wurtzite MgTe (space group P63mc) | DD-RSH-CAM with spin-orbit coupling | calculated bandgap energy: 3.8 eV; vs experiment: band gap = 3.49 eV (β, wurtzite, direct)
MnFeCo6 (space group Amm2, no. 38) | r²SCAN | width of the energy window where the principal components of Re ε differ in sign: 0.00 eV | metric chroma (C*): 1 | lightness index L*: 79.6 | redness (a*): 1 | colour coordinate b*: -1 | lowest plasma energy ħω_p over all polarisations: 6.44 eV
TaMo4 (space group I4/m, no. 87), (121) facet | r²SCAN | work function φ: 3.9 eV
FeTiO3 (iron(II) titanate) (space group Cc, no. 9) | r2SCAN+U | bulk elastic modulus: 178 GPa; vs experiment: FeTiO3 (R-3): bulk modulus = 177 GPa (high-pressure X-ray diffraction)